[GW (G₀W₀@PBE)] PtSn2S6 [P-3m1]: calculated energy band gap = 1.2 eV
[GGA-PBEsol] VFe [Pm-3m]: D(E) averaged from about 0.2 eV below to about 0.2 eV above E_F = 1.331 states/eV per atom, Fermi-surface average of v_F = 2.812 10⁵ m/s, near-E_F spin polarization = 60.84 %, isotropic shear modulus μ (Hill approximation) = 62.61 GPa, Hill Young's modulus E_H = 172.6 GPa, second-order elastic constant C11 = 300.1 GPa [experimental value: shear modulus 65.6 GPa (ultrasonic pulse-echo)]
[GGA-PBEsol] La2MoN2O2 [P-6m2] (remark: doubtful): near-E_F spin polarization = -25.54 %
[GGA-PBEsol] LiBiV4O12 [P-1]: m_e* = 2.08 m₀
[MACE-MPA-0 (machine-learned potential)] Ag2SiTe3 [Cc]: isotropic shear modulus μ (Hill approximation) = 10.94 GPa, Hill Young's modulus E_H = 29.71 GPa, ν (Hill average) = 0.357, polycrystalline longitudinal sound velocity = 2.987 km s⁻¹, v_t (polycrystal) = 1.408 km s⁻¹, Debye temperature from elastic constants = 149.5 K
[GGA-PBEsol] HfZrPb2O6 [P4/mmm], at the lattice parameters of Pb2ZrTiO6: m_e* = 0.25 m₀
[MACE-MPA-0 (machine-learned potential)] Ti4V4CN7 [Amm2]: compression modulus = 264 GPa
[LDA] MnP-type FeAs [Pnma], +2.4% biaxial strain in the (010) plane (remark: doubtful): D(E) averaged from about 0.2 eV below to about 0.2 eV above E_F = 0.365 states/eV per atom
[GGA-PBEsol] A15 V3Ga [Pm-3n]: unit cell dimension a = 4.722 Å, mass per unit volume = 7.019 g/cm3, mean nearest-neighbour distance = 2.431 Å, min. V–1NN distance = 2.361 Å, first-shell V bond distance (max.) = 2.892 Å [experimental value: a = 4.816 Å (A15), density 6.64 g/cm³ (x-ray lattice parameters)]
[MACE-MPA-0 (machine-learned potential)] Li4Fe4As3Bi [P4mm], -0.8% axial strain in the [001] direction: mean atomic volume = 15 A^3/atom
[LAK] Zr2GeSiS2 [P-4m2], (001)-plane biaxial strain: -0.8%: E_strained − E_unstrained = 2.303 meV per atom, mean in-plane stress σ_∥ (positive = tensile) = -2.271 GPa
[GGA-PBE] Bi2SSe2, 2D sheet: ionisation energy = 6.0 eV
[PBEsol+D3] BiSbTe3 [P3m1], at 1 GPa: mean atomic volume = 32 A^3/atom
[r²SCAN] WNbC2 [Pmm2]: ΔH_f = -0.2 eV per atom
[GGA-PBE] LaSe [Fm-3m], at the lattice parameters of LaTe: D(E) averaged from about 0.2 eV below to about 0.2 eV above E_F = 0.855 states/eV per atom, Fermi-surface average of v_F = 4.987 10⁵ m/s
[GGA-PBEsol] 3C-SiC [F-43m]: relative energy E_rel vs. the P63mc (form 1) polymorph = 0.71 meV per atom